Simulation summary

Formula & Space group & System & experimental value & Functional & Remark & Result \\
\hline
K$_{6}$OBr$_{4}$ & R$\bar{3}$c & - & - & DFT-PBE & - & volumetric mass density 2.510 g/cc; mean NN distance 2.898 Å; lattice parameter a 12.78 Å; unit-cell parameter c 15.99 Å; average distance from the K site to its first coordination shell 2.612 Å \\
CaMg$_{3}$H$_{8}$ & Immm & at p = 3 GPa & - & PBE+D3(BJ) & - & average electron effective mass 0.61 m₀ \\
hcp tungsten & - & - & W (Im-3m): volume = 15.85 Å³/atom (diffraction) & DFT-PBE & - & mean atomic volume 16 Å³ per atom \\
Ga3PAs2 & P3m1 & on the lattice of Al3PAs2 & - & DFT-PBE & - & average electron effective mass 0.04 m₀ \\
CaNiSi2O6 & C2/c & +1% uniaxial strain along [001] & - & DFT-PBE & - & maximum spin magnetic moment on a single atom 1.623 Bohr magnetons; strain-induced change in total energy 0.450 meV atom⁻¹; uniaxial stress (+ tensile, − compressive) 1.527 GPa \\
CdZn7S6Te2 & P3m1 & - & - & DFT-r2SCAN & - & calculated bandgap energy 0.6 eV \\
Ge$_{6}$S$_{3}$SeTe$_{2}$ & C2/m & - & - & DFT-r2SCAN & - & avg. NN distance at the Ge site (6 neighbors) 2.851 Å \\
cubic niobium monocarbide & - & - & volume = 11.16 Å³/atom (diffraction) & DFT (LDA) & - & mean atomic volume 11 Å³ per atom \\
As$_{2}$OTe$_{2}$ & P4/nmm & at p = 6 GPa & - & PBE+D3(BJ) & doubtful & electronic density of states near the Fermi level (within about 0.2 eV) 0.137 states/eV per atom \\
half-Heusler YPdBi & F-43m & - & - & DFT-PBEsol & - & polycrystalline shear modulus in the Voigt-Reuss-Hill approximation 41.69 GPa; Young's modulus (Voigt–Reuss–Hill average) 108.0 GPa; c$_{11}$ 141.5 GPa; c$_{12}$ 61.23 GPa; c$_{44}$ 42.74 GPa; Poisson's ratio (Hill) 0.295 \\
CrFeAl$_{2}$Ge$_{2}$ & P$\bar{4}$m2 & +3% (100) biaxial strain & - & TPSS & - & magnetization M 0.5 μB/atom \\
ordered ZnS$_{0.6}$Se$_{0.4}$ & R3m & - & - & Stillinger-Weber (force field) & - & mean atomic volume 21 Å³ per atom \\